* monoclinic Li2Sn(OH)6·2H2O [P21/c]: r2SCAN volume 8.2 Å³ per atom [expt.: volume = 8.04 Å³/atom (100 K, diffraction)]
* orthorhombic SrCm2O4 [Cmcm]: r2SCAN volume 16.1 Å³ per atom
* triclinic Pb2HIO6 [P1]: r2SCAN volume 14.2 Å³ per atom
* rhombohedral CsKGa2Cl8 [R-3]: r2SCAN+rVV10 volume 30.0 Å³ per atom
* tetragonal LuNi4As2 [P42/mnm]: r2SCAN volume 13.5 Å³ per atom
* hexagonal Cs4Li2BiSb [P-6m2]: r2SCAN+rVV10 volume 42.4 Å³ per atom
* monoclinic AgTi2S4 [C2/m]: r2SCAN volume 19.1 Å³ per atom
* tetragonal Cu2Zn [I41/amd]: r2SCAN volume 12.1 Å³ per atom
* CaRh2Sn [P4/mmm]: r2SCAN volume 17.4 Å³ per atom
* orthorhombic Mg3MnTe4 [Pmn21]: r2SCAN+rVV10 volume 32.9 Å³ per atom
* TiRh5As [P4/mmm]: r2SCAN volume 14.6 Å³ per atom
* orthorhombic Ba3Ag2Zn3 [Cmcm]: r2SCAN volume 30.8 Å³ per atom
* orthorhombic Ca2RhO4 [Cmmm]: r2SCAN volume 14.1 Å³ per atom
* Ca11Fe2N10 [Cm]: r2SCAN volume 17.4 Å³ per atom
* LiInMo3O8 [P3m1]: r2SCAN+U volume 11.0 Å³ per atom
* La2Au9Zn3 [C222]: r2SCAN volume 19.3 Å³ per atom
* monoclinic Tl3CeSe3 [P21/m]: r2SCAN+rVV10 volume 33.2 Å³ per atom
* Sc2FeAl4Si2 [I4/mmm]: r2SCAN volume 16.6 Å³ per atom
* rhombohedral GeAs [R3m]: r2SCAN+rVV10 volume 24.1 Å³ per atom
* Rh3Zn2Ge2 [R-3m]: r2SCAN volume 14.7 Å³ per atom
* RbTlMgI4 [P21/m]: r2SCAN+rVV10 volume 42.4 Å³ per atom
* LaNi4Au8 [I4/mmm]: r2SCAN volume 16.6 Å³ per atom
* tetragonal Am3Si6N11 [P4bm]: r2SCAN volume 12.2 Å³ per atom
* triclinic ordered ReSe0.5S1.5 [P-1]: r2SCAN+rVV10 volume 19.1 Å³ per atom